DFT results

According to PBEsol+DMFT, FeB2 (iron diboride) (P6/mmm) (on the lattice of MoB2) has a largest screened d-shell local moment in the paramagnetic phase of 1.608 μ_B, a maximum instantaneous local moment of a d shell of 2.267 μ_B and a quasiparticle mass enhancement 1/Z of 3.103.
At the HSE06 hybrid DFT level, Sc2SbO2 (I4/mmm) shows a bulk modulus B of 93 GPa.
At the r2SCAN meta-GGA level, 8H-zinc(II) sulfide (P63mc) (-3.6% biaxial strain in the (10-10) plane) shows a theoretical electronic band gap of 2.8 eV. When unstrained ZnS (8H, P63mc) is measured, the band gap is 3.83 eV.
At the PET-MAD-S 1.6 (machine-learned potential) level, KNaSnSr (F-43m) shows a mean atomic volume of 33 Å³ per atom.
According to AM05, CaHPZn (R-3m) has a theoretical electronic band gap of 0.6 eV.
According to MS-B86bl, Au2CuZn4 (R-3m) (remark: doubtful: it includes the strain energy of another functional's geometry) has a ΔH_f of -0.2 eV atom⁻¹.
According to optB86b-vdW, AlTaV (Imma) has a N(E) within ~0.4 eV of E_F of 0.845 states/eV per atom.
At the PET-MAD-S 1.6 (machine-learned potential) level, Al2BaGa2PbSe8 (P422) shows a ΔH_f of -1.1 eV atom⁻¹.
According to HSE06 hybrid DFT, Cu3V (Pm-3m) has a mean atomic volume of 13 Å³ per atom.
At the DFT (PBEsol) level, CuScTe2 (R3m) (remark: doubtful: the gap is so narrow that the bands may be inverted) shows a directional harmonic mean hole mass ⟨1/m_h*⟩⁻¹ of 0.558 m_e.
At the r2SCAN+D3(BJ) level, Se (elemental selenium) (C2/m) (at 2 GPa) shows a longest Se bond length in the first coordination shell of 2.156 Å and a volume strain ε_V of -10.09 %.
According to DFT (PBEsol), Ag3BiTe4 (I-42m) has a mean atomic volume of 33 Å³ per atom.
At the HISS level, MgO3V (Cmcm) (-3% uniaxial strain along [001], other dimensions held) shows a minimum optical phonon frequency ω_min at the Γ point (imaginary modes negative) of 94.75 cm^-1.
According to LAK, NiRhSi4 (P4/mmm) (remark: doubtful: it includes the strain energy of another functional's geometry) has an alloy formation enthalpy from the Fm-3m parent compounds NiSi2 and RhSi2 of -30.20 meV/atom.
At the DFT (PBEsol) level, InO4W (P21/c) shows a theoretical electronic band gap of 0.0 eV.
At the r2SCAN meta-GGA level, AsGa2InSb2 (P3m1) (-3.6% biaxial strain in the (0001) plane) shows a unit cell dimension a of 4.177 Å, a cell length c of 10.87 Å, a mass density of 5.789 g cm⁻³, a ⟨d_NN⟩ of 2.583 Å, a distance from arsenic to the closest atom in its first coordination shell of 2.526 Å and a longest As bond length in the first coordination shell of 2.629 Å.
According to TASK, Rb2SSb2Te3 (P1) (remark: doubtful) has a directional harmonic mean hole mass ⟨1/m_h*⟩⁻¹ of 1.975 m_e.
According to DFT (PBEsol), AgInMnZn (P4mm) (-1.5% uniaxial strain along [110]) (remark: doubtful: it relaxed to a cell whose proportions differ from the given one's by over 8%) has a mean atomic volume of 16 Å³ per atom.
At the r2SCAN meta-GGA level, AlAuNiZr (P-6m2) shows a ρ(300 K) of 39 μΩ-cm.
At the HSE06 hybrid DFT level, YIn4GaN6 (C2/m) shows a mean bond length between the Y site and its 6 nearest neighbours of 2.348 Å.
At the DFT (PBEsol) level, CaCO3 (calcium carbonate) (Ama2) (remark: without LO-TO splitting) shows a highest-frequency Γ mode without LO–TO splitting of 1544 cm^-1. In experiments on CaCO3 (Pnma), the highest zone-centre phonon is 1575 cm⁻¹ (298 K, Raman spectroscopy).
At the PET-OMat-S (machine-learned potential) level, AlN5Sc4 (I4/m) shows a bulk modulus B of 201 GPa.
At the r2SCAN meta-GGA level, YAlO3 (Imma) shows a static k value of 22. Experimentally, YAlO3 (Pnma) has a static permittivity of 15.7 (at 10 GHz).
At the r2SCAN meta-GGA level, Ag2AlInPt2Ti2 (P-4m2) shows a mean atomic volume of 16 Å³ per atom.